Computed values

DFT (PBEsol) predicts that Fe₁₁Si in Cmmm (pressurized to 9 GPa) has an average DOS within approximately ±0.4 eV of the Fermi level of 0.885 states/eV per atom, a spin polarisation in the vicinity of the Fermi level of 22.38 % and a maximum spin magnetic moment on a single atom of 2.352 μ_B.
WC gives La2Au2AlInGa4 in Pmm2 an average DOS within approximately ±0.2 eV of the Fermi level of 0.274 states/eV per atom.
AM05 predicts that Pb₃Ti₂SnO₉ in Cm ([001] axis strained uniaxially by -3%) has a conduction-band effective mass of 1.27 mₑ.
vdW-DF3-opt2 gives Hf₄Ru₂NiGa in R3̄m an average DOS within approximately ±0.2 eV of the Fermi level of 0.695 states/eV per atom.
r²SCAN-L predicts that Rh in Im3̄m (remark: doubtful) has an average DOS within approximately ±0.2 eV of the Fermi level of 1.807 states/eV per atom and a maximum spin magnetic moment on a single atom of 0.589 μ_B.
HSE06 hybrid DFT predicts that Cu₄SiGeTe₆ in Cm (biaxial ε∥ = -0.8%, (100) plane) has an average DOS within approximately ±0.4 eV of the Fermi level of 0.088 states/eV per atom, a strain-induced change in total energy of 1.181 meV atom⁻¹ and a half-trace of the in-plane stress tensor (compression negative) of -0.895 GPa.
MACE-MPA-0 (machine-learned potential) predicts that Ba₂CaTaO₆ in C2/m (biaxial ε∥ = -1%, (001) plane) has an atomic volume of 15.7 Å^3/atom.
r²SCAN0 predicts that 2H-GaS ([112̄0] axis strained uniaxially by -0.75%) has a theoretical smallest valence-to-conduction band gap at the same k-point of 3.854 eV. As measured, unstrained GaS (P63/mmc) has a smallest direct gap of 2.92 eV (modulated reflectance at room temperature).
PET-OMat-S (machine-learned potential) predicts that Sc₃GaN₂ in P6₃/mmc has an atomic volume of 14.5 Å^3/atom.
r2SCAN meta-GGA predicts that Ag2HgGeS2Te2 in Aem2 (remark: doubtful: two programs disagree under PBEsol) has an Im(ñ) at 589 nm of 1.082.
HSE06 hybrid DFT predicts that MgHg₂Zn₃Te₆ in P3m1 (biaxial ε∥ = -1.2%, (101̄0) plane) has a c of 21.82 Å, a density of 6.106 g cm⁻³, an average nearest-neighbor distance of 2.698 Å, a shortest Hg nearest-neighbour distance of 2.788 Å, a maximum distance from Hg to its first-shell neighbors of 2.804 Å and a strain perpendicular to the (101̄0) plane of 1.063 %.
r²SCAN+D3(BJ) predicts that SnBr₂I₂ in C2/c (pressurized to 1.5 GPa) has a maximum distance from Sn to its first-shell neighbors of 2.658 Å and a change in cell volume of -12.54 %.
DFT (PBEsol) gives CaZrIrAl in F4̄3m a lowest Γ-point phonon frequency excluding acoustic modes (imaginary reported as negative) of 137.3 cm^-1 and an optical anisotropy Δn (ne − no) of 0.000.
DFT (PBEsol) gives SrAuCu₄ in P6̄m2 a formation energy from the elements of -0.16 eV per atom.
DFT (PBEsol) predicts that TiMn₂ in Fd3̄m (collinear uudd ordering) (remark: doubtful) has an average DOS within approximately ±0.2 eV of the Fermi level of 1.613 states/eV per atom.
DFT-LDA gives Ru₂CuAl₆ in C2/c ([010] axis strained uniaxially by -1.5%) an average DOS within approximately ±0.4 eV of the Fermi level of 0.469 states/eV per atom.
r²SCAN+D3(BJ) predicts that Y₂Pd₃ZnSi₄ in P4̄m2 (biaxial ε∥ = -1%, (001) plane) has an average DOS within approximately ±0.2 eV of the Fermi level of 0.291 states/eV per atom and a half-trace of the in-plane stress tensor (compression negative) of -0.332 GPa.
r2SCAN meta-GGA predicts that Gd₂Ti₂O₇ in C2/m has a total magnetic moment per atom of 1.27 μB per atom.
SevenNet-0 (machine-learned potential) predicts that Zn3HgS2Se2 in R3m has an elastic constant C44 of 17.91 GPa, a Poisson's ratio from the Hill-averaged bulk and shear moduli of 0.337, an aggregate compressional wave velocity VP of 3.919 km s⁻¹, a speed of sound (shear waves, polycrystal) of 1.942 km s⁻¹ and a ΘD (elastic) of 226.4 K.
MGGAC gives Ca₂Fe₂Pb₂C in C2/m (biaxial ε∥ = -4.5%, (001) plane) an average DOS within approximately ±0.2 eV of the Fermi level of 0.578 states/eV per atom.
HSE06 hybrid DFT gives Ba₂Cu₂Cd₂Te₅ in C2/m a ΘD (elastic) of 166.6 K.
r2SCAN meta-GGA gives Cd₃Pb₂Se₄Te in R3m an atomic volume of 34.0 Å^3/atom.
DFT-LDA gives gamma-MoC ([11̄00] axis strained uniaxially by -2%) an atomic volume of 9.8 Å^3/atom.
HSE06 hybrid DFT gives 2H-SiC in P63mc (started as wurtzite) (remark: doubtful: it includes the strain energy of another functional's geometry) a structural energy difference relative to the P63mc form of 2.51 meV atom⁻¹.
r2SCAN meta-GGA predicts that Cs₂NaYbF₆ in Fm3̄m has an atomic volume of 17.8 Å^3/atom.
PET-OMat-S (machine-learned potential) gives Ca4PtAg in C2/c (+1.6% biaxial strain in the (001) plane) a strain-induced change in total energy of 2.508 meV atom⁻¹ and a half-trace of the in-plane stress tensor (compression negative) of 0.808 GPa.
HSE06 hybrid DFT gives CaPb2Te3 in I4/mmm a theoretical smallest valence-to-conduction band gap at the same k-point of 1.593 eV.
r2SCAN meta-GGA predicts that Ni₇Au₂ in P6̄2m has an atomic volume of 12.5 Å^3/atom.
MACE-MPA-0 (machine-learned potential) gives Zr₂Ni₄GaSb in P3̄m1 ([11̄00] axis strained uniaxially by +2%) an atomic volume of 15.5 Å^3/atom.
PET-MAD-S 1.6 (machine-learned potential) gives HfZrGa₂ in C2 a bulk elastic modulus of 114 GPa.
DFT-LDA predicts that C₂H₆Zn in P2₁/c (pressurized to 0.5 GPa) has a theoretical band gap of 4.27 eV.
PET-OMAD-S (machine-learned potential) gives AlAgF₆ in R3̄ (-3% strain along [0001], no Poisson relaxation) a strain-induced change in total energy of 3.008 meV atom⁻¹ and a uniaxial stress (tension positive) of -2.786 GPa.